Computed values

Compound	Symmetry	Case	Method	Remark	Result	experiment
CdZn2Te3	Cc	-1.5% biaxial strain in the (001) plane	r2SCAN	-	strain energy per atom 4.117 meV/atom; half-trace of the in-plane stress tensor (compression negative) -1.465 GPa	-
smithsonite (ZnCO$_3$)	#167	at 4.5 GPa	r2SCAN	-	relative volume variation -3.150 %	-
orthorhombic Mn$_2$FeNi	#25	at 4 GPa	PBEsol	-	density of states within about 0.2 eV of the Fermi energy 1.135 states/eV per atom; average Fermi velocity 2.230 10⁵ m/s	-
TiIr2Ga	Fm-3m	-	PBEsol+DMFT	-	largest persistent d-electron local moment in the paramagnet 0.127 μ_B; instantaneous d-shell moment (maximum over sites) 1.502 μ_B; effective mass enhancement 1.048	-
orthorhombic SiGeO$_4$	#18	-	r2SCAN	-	E$_{form}$ -2.28 eV/atom	-
monoclinic CsRbThSrS$_4$	#10	-	MACE-MPA-0 (machine-learned potential)	-	bulk elastic modulus 36 GPa	-
rutile IrO$_2$	-	-3% uniaxial strain along [001]	PBEsol	-	cell volume per atom 10.4 Å3/atom	unstrained IrO2 (P42/mnm): volume = 10.68 Å³/atom (diffraction)
hexagonal Mg$_3$ZnO$_4$	#187	-	revPBE0	-	calculated direct gap E$_g$,dir 5.166 eV	-
orthorhombic Ga$_2$Al$_2$PSbAs$_2$	#42	-	r2SCAN	-	static relative permittivity 12.2	-
cubic Sc$_6$AlGaN$_2$	#225	-	rSCAN	doubtful: it includes the strain energy of another functional's geometry	energy relative to the composition-weighted average of Sc$_3$GaN and Sc$_3$AlN in their Pm-3m forms 0.650 meV/atom	-
cubic HfPdCuIn	#216	+1.5% biaxial strain in the (110) plane	HSE03	-	lowest ω$_{opt}$(Γ) (< 0 if imaginary) 98.66 cm-1	-
Ca3ZnO4	Cmmm	-1.6% uniaxial strain along [001]	r2SCAN	-	calculated direct gap E$_g$,dir 3.706 eV	-
triclinic YLu$_3$S$_8$	#1	-	PBEsol	-	ρ 5.680 g/cm³; mean NN distance 2.467 angstrom; unit cell dimension a 4.809 angstrom; unit cell dimension b 7.586 angstrom; c 8.222 angstrom; average of the 7 shortest interatomic distances from the Lu site 2.719 angstrom	-
tetragonal GeSiC$_2$	#115	-	DD-r2SCANH	-	calculated electronic band gap 2.55 eV	-
monoclinic BaAg$_2$SiTe$_3$Se	#8	-	SevenNet-0 (machine-learned potential)	-	Debye temperature from elastic constants 129.5 K	-
KLi2LaP2	P-3m1	-	PBEsol	-	bulk elastic modulus 35 GPa	-